First-principles data

| formula | symmetry | case | experimental value | functional | remark | result |
|---|---|---|---|---|---|---|
| orthorhombic lanthanum tantalate | Cmc21, #36 | - | volume = 13.72 Å³/atom (diffraction) | MACE-MPA-0 (machine-learned potential) | - | volume 14.1 Å³ per atom |
| rutile SnO2 | P42/mnm | (100) surface, 7.2 Å film | SnO2 (rutile, P42/mnm): ionisation energy = 8.5 eV | DFT-PBEsol | - | ionization energy 8.00 eV |
| BeGeAs2 | R3m | - | - | SevenNet-l3i5 (machine-learned potential) | - | ΔHf -0.15 eV per atom |
| cubic GaNb6Ge | Pm-3, #200 | - | - | MACE-MPA-0 (machine-learned potential) | - | volume 17.2 Å³ per atom |
| monoclinic GeSi3 | C2/m, #12 | - | - | PET-MAD-S 1.6 (machine-learned potential) | - | volume 20.8 Å³ per atom |
| MgCd2Zn3O6 | P3m1 | neutral Mg-on-Zn antisite (site 2 of 3), 36-atom cell, from the pure elements | - | DFT-PBE | - | formation energy -2.42 eV |
| tetragonal TaPO5 | P4/nmm, #129 | (1 0 0) slab, thickness t = 12.9 Å | - | DFT-PBEsol | - | ionization energy 7.82 eV |
| half-Heusler NiScSb | F-43m, #216 | Sc_i^{×}, 24 atoms/cell | - | PBE+U | doubtful: the moment doesn't fit the electron count, so bands are partly filled on this k-mesh | total spin magnetic moment of the cell 0.778 μB; largest atomic spin magnetic moment 0.192 μB |
| tetragonal Al5NiPt2Ru2 | P4mm, #99 | - | - | DFT-PBE | - | ΔHf -0.79 eV per atom |
| monoclinic Hg3Cd2Se2Te3 | Cm, #8 | - | - | DFT-PBE | - | cell length a 15.20 Å; cell parameter along the b axis 4.588 Å; lattice parameter c 11.20 Å |
| monoclinic Bi4Sb4S6Te3Se3 | Pm, #6 | - | - | PBE+D3(BJ) | - | ρ 6.508 g/cm^3; average nearest-neighbor distance 2.802 Å; cell length a 7.043 Å; cell parameter along the b axis 4.076 Å; lattice parameter c 19.13 Å; ∠(a, c) of the conventional cell 97.11 ° |
| orthorhombic Ti3HfSi8 | Amm2, #38 | - | - | DFT-r2SCAN | - | average DOS within approximately ±0.4 eV of the Fermi level 0.261 states/eV per atom |
| monoclinic Sb4Se3Te3 | Pm, #6 | - | - | PBE+D3(BJ) | - | ΔHf -0.18 eV per atom |
| NbWGeSi3 | Pm | neutral Nb vacancy (next to 2 Ge and 8 Si), 24-atom cell, from the pure elements | - | PET-OMat-S (machine-learned potential) | - | formation energy 3.76 eV |
| monoclinic InAl2ScN4 | Cm, #8 | - | - | PW91 | - | calculated band gap 2.18 eV |
| tetragonal Mg4CdO5 | I-4m2, #119 | N_O (site 3 of 3), 10% N substitution | - | DFT-r2SCAN | - | total spin magnetic moment of the cell 1.001 μB; largest atomic spin magnetic moment 0.548 μB |
| orthorhombic tantala | Cmmm, #65 | (0 1 0) slab, thickness t = 12.9 Å | - | DFT-PBE | - | ionization energy 5.55 eV |
| rhombohedral Sb2Se2Te | R3m, #160 | - | volume = 28.79 Å³/atom (diffraction) | r2SCAN+D3(BJ) | - | volume 28.8 Å³ per atom |
| Nb4CN2 | I4/mmm | (100) surface, 11.1 Å film | - | DFT-PBE | - | average DOS within approximately ±0.2 eV of the Fermi level 0.512 states/eV per atom |
| rhombohedral Si2GeSn | R3m, #160 | (11-20) slab, 4.1-Å-thick slab passivated with hydrogen | - | DFT-PBE | - | ionization energy 4.99 eV |
| orthorhombic zirconium titanate | Pmc21, #26 | V_Ti^{×}, 24-atom cell, chemical potentials of the pure elements | - | DFT-PBEsol | - | formation energy 15.87 eV |
| Sc2InAlN4 | P3m1 | - | - | PET-OMAD-S+D3(BJ) (machine-learned potential) | - | ΔHf -1.26 eV per atom |
| anti-K2NiF4-type Bi2Ca4O | - | - | a = 4.719 Å | DFT-PBEsol | - | cell length a 4.698 Å; lattice parameter c 16.37 Å; ρ 5.464 g/cm^3; average nearest-neighbor distance 2.686 Å; mean bond length at the O site for 4-fold coordination 2.349 Å |
| hexagonal diplatinum silicide | P-62m, #189 | (10-10) slab, thickness t = 22.5 Å | Pt2Si (I4/mmm): work function = 5.6 eV | DFT-PBEsol | - | E_vac − EF 5.23 eV |